Simulation summary

When neutral antisite germanium on the tungsten sublattice (next to 3 Ge and 7 Si) in orthorhombic W<sub>3</sub>Mo<sub>2</sub>GeSi<sub>9</sub> (#42) (45-atom cell, from the pure elements) is calculated with PBEsol, the ΔE<sub>f</sub> is 4.81 eV.
When the (110) surface of Y3PdCu2 (P4/mmm) (9.7 Å film) is calculated with r²SCAN, the work function φ is 3.21 eV.
When a neutral V-on-Nb antisite (site 4 of 4) in NbVCo2Ge2 (Pm) (48-atom cell) is calculated with PBEsol, the computed largest eigenvalue gap in the neighborhood of the Fermi level is 0.658 eV and the computed energy gap between occupied and unoccupied states is 0.658 eV.
When tetragonal rubidium copper trichloride (RbCuCl<sub>3</sub>) (#139) is calculated with HSE12s (remark: doubtful: the cells may be in different spin or electronic states, so their differences needn't come from the stated change), the computed largest eigenvalue gap in the neighborhood of the Fermi level is 3.730 eV.
We ran r²SCAN on rhombohedral Co<sub>2</sub>Cu<sub>2</sub>Al (#166) and found that its near-Fermi-level density of states (DOS, window half-width ≈ 0.2 eV) is 0.674 states/eV per atom, its Hill-averaged shear modulus G<sub>H</sub> is 84.65 GPa, its VRH-averaged elastic modulus E is 220.6 GPa, its second-order elastic constant C<sub>11</sub> is 333.1 GPa, its second-order elastic constant C<sub>12</sub> is 114.7 GPa and its second-order elastic constant C<sub>13</sub> is 103.0 GPa.
We ran r²SCAN on the (001) surface of Hf2Ta2C3 (C2/m) (15.9 Å film) and found that its work function φ is 3.88 eV.
When MgCd4ZnTe6 (P3m1) is calculated with PBEsol, the formation enthalpy is -0.44 eV/atom.
We ran HISS on the (001) surface of orthorhombic Ca<sub>2</sub>BN<sub>2</sub>F (#62) (9.9 Å film) and found that its electron affinity (EA) is 1.40 eV.
When orthorhombic Ca<sub>3</sub>ScNBi<sub>2</sub> (#71) is calculated with r²SCAN, the cell volume per atom is 25.2 Å3/atom.
We ran r²SCAN on tetragonal Na<sub>2</sub>NbF<sub>6</sub> (#136) and found that its lattice parameter a is 5.004 angstrom and its unit cell dimension c is 10.23 angstrom. Experimentally, it has a = 5.042, c = 10.277 Å (trirutile, powder).
We ran r²SCAN on trigonal Ti<sub>5</sub>Cu<sub>3</sub>Al<sub>2</sub> (#156) and found that its near-Fermi-level density of states (DOS, window half-width ≈ 0.4 eV) is 0.765 states/eV per atom.
When a neutral oxygen interstitial in trigonal Ba<sub>3</sub>Ti<sub>2</sub>SnO<sub>9</sub> (#164) (30-atom cell) is calculated with r²SCAN, the largest displacement magnitude among host-lattice atoms is 0.820 angstrom.
We ran r2SCAN+D3(BJ)-ATM on silicon at the aluminum position (site 1 of 2) in monoclinic Ga<sub>2</sub>AlP<sub>3</sub> (#6) (1 in 4) and found that its substitutional energy is 2.03 eV.
When orthorhombic V<sub>2</sub>W<sub>6</sub>Sn (#71) is calculated with r²SCAN, the near-Fermi-level density of states (DOS, window half-width ≈ 0.4 eV) is 0.686 states/eV per atom and the mixing energy relative to V<sub>8</sub>Sn and W<sub>8</sub>Sn in the I4/mmm structure is 16.15 meV/atom.
When Mn substituting for Co in Cr2Co (I4/mmm) (1 in 9) is calculated with LDA (remark: doubtful: it includes the strain energy of another functional's geometry), the substitutional energy is 0.60 eV.
When tetragonal Hg<sub>3</sub>Zn<sub>2</sub>Te<sub>5</sub> (#119) is calculated with r²SCAN, the formation enthalpy is -0.33 eV/atom.
We ran r2SCAN+D3(BJ)-ATM on a neutral vacant iodine site in tetragonal Cs<sub>2</sub>TeI<sub>4</sub> (#139) (28-atom cell) and found that its net magnetic moment of the simulation cell (spin only) is 1 μB and its largest atomic spin magnetic moment is 0.463 μB.
We ran rev-vdW-DF2 on a neutral chlorine interstitial in rhombohedral ZrSHCl (#160) (28-atom cell) and found that its computed largest eigenvalue gap in the neighborhood of the Fermi level is 1.913 eV and its computed energy gap between occupied and unoccupied states is 0.000 eV.
When the (001) surface of orthorhombic Mn<sub>6</sub>Co<sub>5</sub>Pt (#71) (18.2 Å film) is calculated with r²SCAN, the total magnetic moment per atom is 2.30 Bohr magnetons per atom.
When the (11-20) surface of trigonal In<sub>2</sub>AlNAs<sub>2</sub> (#156) (5.9 Å film) is calculated with r2SCAN+D3(BJ)-ATM, the computed smallest valence-to-conduction band gap at the same k-point is 0.995 eV.
When rhombohedral RhMn<sub>3</sub>Te<sub>8</sub> (#166) is calculated with rVV10, the incompressibility is 33 GPa.
When germanium at the arsenic position in tetragonal Ga<sub>3</sub>AlP<sub>2</sub>As<sub>2</sub> (#115) (1 in 8) is calculated with r²SCAN (remark: doubtful), the net magnetic moment of the simulation cell (spin only) is 0.325 μB and the largest atomic spin magnetic moment is 0.068 μB.
When the (10-10) surface of hexagonal Y<sub>2</sub>Zn<sub>6</sub>Ge<sub>3</sub> (#189) (19.4 Å film) is calculated with vdW-DF-cx, the work function φ is 3.51 eV.
When RbSrCl2Br (P4/mbm) is calculated with SCAN, the computed smallest valence-to-conduction band gap at the same k-point is 5.316 eV.
We ran r²SCAN on the (110) surface of monoclinic Y<sub>8</sub>Zn<sub>2</sub>In (#12) (4.8 Å film) and found that its near-Fermi-level density of states (DOS, window half-width ≈ 0.2 eV) is 1.356 states/eV per atom.
When monoclinic Cd<sub>8</sub>MgSnS<sub>2</sub>Te<sub>4</sub>Se<sub>4</sub> (#10) is calculated with r²SCAN, the theoretical density is 6.487 g/cm3, the mean nearest-neighbor separation is 2.801 angstrom, the lattice parameter a is 9.219 angstrom, the lattice parameter b is 5.810 angstrom, the unit cell dimension c is 9.238 angstrom and the angle between the a and c axes of the conventional cell is 90.79 °.
When the (100) surface of KAg2VO4 (I-42m) (5.8 Å film) is calculated with HSE06, the electron affinity (EA) is 3.35 eV.
We ran r²SCAN on the (001) surface of CrCo4 (I4/m) (5.2 Å film) (remark: doubtful: the cells may be in different spin or electronic states, so their differences needn't come from the stated change) and found that its total magnetic moment per atom is 2.21 Bohr magnetons per atom.
When Pb4Cd2Se5Te (P-3m1) is calculated with PET-OMAD-S (machine-learned potential), the incompressibility is 51 GPa.
When Br substituting for S (site 4 of 4) in Ta2NbWS8 (Pmm2) (1 in 32) is calculated with LDA (remark: doubtful: it includes the strain energy of another functional's geometry), the substitutional energy is -0.31 eV.
When monoclinic Sr<sub>2</sub>Zr<sub>3</sub>O<sub>8</sub> (#12) is calculated with PBEsol, the hole effective mass m<sub>h</sub>* harmonically averaged over directions is 2.186 m₀, the Hill-averaged shear modulus G<sub>H</sub> is 48.31 GPa, the VRH-averaged elastic modulus E is 127.0 GPa, the Poisson's ratio (Hill) is 0.315 and the speed of sound (longitudinal, polycrystalline) is 6.057 km s⁻¹.
We ran PET-MAD-S 1.6 (machine-learned potential) on rhombohedral gallium monophosphide (GaP) (#166) and found that its cell volume per atom is 20.3 Å3/atom. Experimentally, GaP (F-43m) has a volume of 20.24 Å³/atom (diffraction).